Calculated properties

RaAl2Br6 (R3)
functional: rVV10
mean atomic volume: 36 Å³/atom

RbAuClF2 (C2/m)
functional: rev-vdW-DF2
mean atomic volume: 24 Å³/atom

LaHg3Al (I4mm)
functional: r²SCAN+SOC
mean atomic volume: 24 Å³/atom

cubic mercury telluride (F-43m), under biaxial strain of +1.5% in the (110) plane
functional: r2SCAN
mean atomic volume: 36 Å³/atom
experimental value: unstrained HgTe (F-43m): volume = 33.50 Å³/atom (diffraction)

Mg2RuIn (Imm2)
functional: r2SCAN
mean atomic volume: 18 Å³/atom

kotulskite (palladium monotelluride) (P63/mmc), uniaxial strain ε = +1.2% along [1-100]
functional: PET-OMat-S (machine-learned potential)
mean atomic volume: 22 Å³/atom
experimental value: unstrained PdTe (P63/mmc): volume = 21.17 Å³/atom (diffraction)

YRuGa (P-6m2)
functional: BEEF-vdW
mean atomic volume: 20 Å³/atom

TiAu4 (I4/m), under biaxial strain of +1.6% in the (110) plane
functional: PET-OMAD-S (machine-learned potential)
mean atomic volume: 17 Å³/atom

ordered NiSn1.25Ge0.75 (P-43m), uniaxial strain ε = +2.4% along [001]
functional: optB86b-vdW
mean atomic volume: 19 Å³/atom

Ti2Pt (I4/mmm)
functional: r²SCAN+SOC
mean atomic volume: 16 Å³/atom

CaSnSe2 (P4/mmm)
functional: rVV10
mean atomic volume: 28 Å³/atom

La3Y3Zn3AlGa2 (Imm2)
functional: vdW-DF
mean atomic volume: 26 Å³/atom

RbCsBr2 (R-3m)
functional: PBEsol
mean atomic volume: 43 Å³/atom

Ti3ZnAl2 (Cmmm)
functional: LDA
mean atomic volume: 15 Å³/atom

KIn2Cu3P2 (R-3m)
functional: PET-OMAD-S (machine-learned potential)
mean atomic volume: 19 Å³/atom

TiO2 (titanium dioxide) (I4/mmm)
functional: HSE06
mean atomic volume: 25 Å³/atom
experimental value: TiO2 (P42/mnm): volume = 10.39 Å³/atom (300 K, diffraction)

VTaGe4 (C2/m), at 10 GPa
functional: PBEsol
mean atomic volume: 14 Å³/atom

CsNaLiP (R3m)
functional: OFR2
mean atomic volume: 30 Å³/atom

Sr2RuGaN (P4/mmm)
functional: optPBE-vdW
mean atomic volume: 22 Å³/atom

Ba2CoIr3As4 (C222)
functional: PBEsol
remark: doubtful: it relaxed to a cell whose proportions differ from the given one's by over 8%
mean atomic volume: 20 Å³/atom

Y2VBiO8 (I-4m2)
functional: PET-OMAD-S (machine-learned potential)
mean atomic volume: 14 Å³/atom

Fr2KInH2F4 (I4/mmm)
functional: MS-PBEl
mean atomic volume: 22 Å³/atom

In2S3 (indium sulfide) (C2/m)
functional: PET-OMat-S (machine-learned potential)
mean atomic volume: 24 Å³/atom
experimental value: In2S3 (R-3c): volume = 21.83 Å³/atom (diffraction)

ordered Cd0.25Hg0.75Te (I-42m), at p = 1 GPa
functional: LDA
mean atomic volume: 33 Å³/atom